Sc2O3 in R3m
functional: GGA-PBE
average volume per atom: 13 Å³ per atom
measured: Sc2O3 (Ia-3): volume 11.89 Å³/atom (296 K, diffraction)

KO3Cl in Pnma, shear strain of +4.5% between the [001] and [100] directions
functional: DFT-LDA
remark: doubtful
average electron effective mass: 3.64 m₀

ordered Na0.25Li0.75Ta0.5Nb0.5O3 in Cm
functional: GGA-PBE
average volume per atom: 15 Å³ per atom

ordered AlSb0.75As0.25 in Amm2, under biaxial strain of +0.8% in the (001) plane
functional: GGA-PBE
strain energy per atom: 0.910 meV/atom
direction-averaged in-plane stress σip (positive for tension): 0.655 GPa

YAlS3 in Pm-3m, P = 2.5 GPa
functional: GGA-PBEsol
remark: without LO-TO splitting
top zone-centre optical mode: 496 cm^-1

MnFe2CoNi8 in C2/m
functional: GGA-PBE
magnetic moment per atom: 1.3 μB/atom

β-Si3N4 in P63/m, +1% biaxial strain in the (0001) plane
functional: PBEsol+D3(BJ)
strain energy per atom: 3.566 meV/atom
direction-averaged in-plane stress σip (positive for tension): 5.390 GPa

HfNbTi2Si4 in Pmmm, +1.5% biaxial (100) strain at constant perpendicular cell length
functional: GGA-PBEsol
electronic DOS in a window of about ±0.2 eV centered on the Fermi energy: 0.576 states/eV per atom
strain energy per atom: 5.983 meV/atom
direction-averaged in-plane stress σip (positive for tension): 4.434 GPa